Computed values

InSbSe [Pnma] (wavelength: 980, thickness: 1000, diameter: 20, bias: 1, gap: HSE06, bands: hse06) was studied in AMSET (on HSE06's bands), where its electron drift mobility in the photodiode equals 571.6 cm²/Vs and its hole drift mobility in the photodiode equals 80.6 cm²/Vs. TiSe3 [P21/m] was studied in r²SCAN+rVV10, where its cell volume per atom equals 21.8 Å3/atom. Within r²SCAN+rVV10, CsInSb₄ [Fdd2] is found to have a heat of formation of -0.25 eV per atom. Within r²SCAN, In2GaO4 [Fd-3m] is found to have a calculated bandgap of 0.00 eV. Li₁₂MgZn₁₂In₄Ge₁₆ [I-43m] was studied in r²SCAN, where its minimum plasma frequency over polarization directions equals 4.49 eV, its second-highest principal plasma energy divided by the highest equals 1, its flat-surface solar absorptance equals 36 %, its visible light transmission (VLT) at 10 nm film thickness equals 75 %, its −ε1/ε2 at 633 nm equals 1.75 and its R at 633 nm equals 70 %. ScZrN₂ [R-3m] was studied in r²SCAN, where its electrical resistivity at 300 K equals 13.3 uOhm cm. SnGeTe₂ [R3m] was studied in r²SCAN, where its calculated density equals 6.08 g/cc, its E_hull (compound itself excluded from the hull) equals 35 meV atom⁻¹ and its cohesive energy (E_coh) equals 3.05 eV per atom. Ti₅Si₃ [I4/mcm] was studied in r²SCAN, where its heat of formation equals -0.76 eV per atom. Experimentally, Ti5Si3 (P63/mcm) has a formation enthalpy of -590 kJ/mol (direct reaction calorimetry). CoFe₂N₃ [Imm2] was studied in r²SCAN, with independent particles, where its imaginary refractive index k of the film at 193 nm equals 1.44 and its n_film(193 nm) equals 1.28. Within r²SCAN, PbGa₂Al₂O₇ [C2/c] is found to have a calculated density of 5.13 g/cc and a cohesive energy (E_coh) of 5.39 eV per atom. Within r²SCAN, NbCu3 [Cmcm] is found to have a calculated bandgap of 0.00 eV. Ti₃N₂S₂ [P-3m1] was studied in r²SCAN, where its calculated density equals 4.17 g/cc, its E_hull (compound itself excluded from the hull) equals 174 meV atom⁻¹, its cohesive energy (E_coh) equals 5.79 eV per atom and its N(EF) equals 0.43 per eV per atom. Na₃Cu₃SeS₂ [Cmcm] was studied in r²SCAN+rVV10 with independent particles and HSE06's gap, at long wavelengths, where its long-wavelength birefringence in the independent-particle approximation equals 0.469 and its n(0) (IPA) equals 2.45. Within AMSET without the carriers' screening of phonons (r²SCAN's bands fitted to HSE06's, with spin-orbit coupling), Sn3As4 [P-43m] (temperature: 900, bands: hse06, carriers: electrons, doping: 19) is found to have a polar optical phonon scattering rate of electrons in the pure crystal at 900 K of 27.7 per ps and an AMSET thermopower at n = 10¹⁹ cm⁻³ and T = 900 K of -365 μV K⁻¹. Cs₂Sr₂SbAsO₆ [P2₁] was studied in r²SCAN, where its incompressibility equals 33 GPa. W₃MoReC₅ [Pm] was studied in r²SCAN, where its heat of formation equals -0.14 eV per atom. RbPbF₃ [R3c] was studied in r²SCAN, where its ε∞ equals 2.64, its frequency of the softest optical mode at the Brillouin-zone center equals 74 cm^-1 and its highest optical phonon frequency for q → 0 including the nonanalytic term equals 397 cm^-1. Within r²SCAN, Sc₂GeO₅ [C2/c] is found to have a calculated density of 3.97 g/cc, an E_hull (compound itself excluded from the hull) of -7 meV atom⁻¹ and a cohesive energy (E_coh) of 6.39 eV per atom. K₂NiO₃ [Cmcm] was studied in r²SCAN+U, where its magnetic moment equals 0.00 μB per atom. Os₄Si₃ [Pnma] was studied in GGA-PBEsol, where its magnetic moment equals 0.00 μB per atom. SrGe3Si4 [R-3m] was studied in r²SCAN, with independent particles, where its imaginary refractive index k of the film at 365 nm equals 2.35 and its n_film(365 nm) equals 4.34. Within r²SCAN, WRuSi [Pnma] is found to have an incompressibility of 291 GPa. Within r²SCAN+U, VO [Pmmn] is found to have an incompressibility of 180 GPa. Within r²SCAN+rVV10, SrZn₂Sb₂ [Pnma] is found to have a heat of formation of -0.57 eV per atom.